Task: estimate the MACE-MPA-0+D3(BJ) (machine-learned potential) result for Hf2TiVO8 (Cm) (+3.6% biaxial strain in the (001) plane).
Answer: energy relative to the unstrained cell 22.60 meV/atom and mean in-plane stress, positive in tension 6.657 GPa

Q: What does GGA-PBEsol give for Li2MgSn (P63/mmc) (on the lattice of Li2MgPb)?
A: The mean distance to the nearest neighbour is 2.833 Å and the mean distance from the Sn site to its 11 nearest neighbours is 3.009 Å.

Q: What does r²SCAN give for Fe2Pt3Co3 (P4mm)?
A: The net moment is 1.6 μB/atom.

Q: What does GGA-PBEsol give for AgCu2Sb (P3m1)?
A: The density of states within about 0.4 eV of the Fermi level is 0.374 states/eV per atom.

Q: What does GGA-PBEsol give for TaSiCSn (Pmn21)?
A: The density of states within about 0.2 eV of the Fermi level is 0.463 states/eV per atom.

Q: What does AM05 give for Pb3P2As4I4 (P3m1) (remark: doubtful: the average over energy may be far from the value at the Fermi level itself, and can even change the other way)?
A: The density of states within about 0.4 eV of the Fermi level is 0.610 states/eV per atom.

Task: estimate the r²SCAN result for ScInAl2O6 (P-3m1).
Answer: lowest optical phonon at the zone centre (negative if imaginary) 115.5 cm⁻¹

Task: estimate the GGA-PBEsol result for ZrV2 (Fd-3m) (with the lattice vectors of ZrMn2).
Answer: mean distance to the nearest neighbour 2.590 Å and mean distance from the V site to its 6 nearest neighbours 2.449 Å

Task: estimate the DFT-LDA result for RuAl (P213).
Answer: Poisson's ratio (Hill average) 0.321, longitudinal speed of sound in a polycrystal 6.484 km/s, transverse speed of sound in a polycrystal 3.330 km/s and elastic Debye temperature 466.6 K
When RuAl (Pm-3m) is measured, the Poisson's ratio is 0.28 (polycrystal, experimental column of Table 8).

Task: estimate the GGA-PBE result for GaAl2N3 (P-3m1).
Answer: lattice constant a 2.927 Å, lattice constant c 14.37 Å, density 5.163 g/cm³, mean distance to the nearest neighbour 2.064 Å, shortest distance from N to its first shell of neighbours 2.045 Å and longest distance from N to its first shell of neighbours 2.111 Å

Task: estimate the GGA-PBEsol result for ErNbO4 (I-4m2) (remark: doubtful: the average over energy may be far from the value at the Fermi level itself, and can even change the other way).
Answer: density of states within about 0.2 eV of the Fermi level 1.067 states/eV per atom

Task: estimate the GGA-PBE result for Sr2TaSnO6 (P4/mmm) (under 2.5 GPa).
Answer: density of states within about 0.2 eV of the Fermi level 0.147 states/eV per atom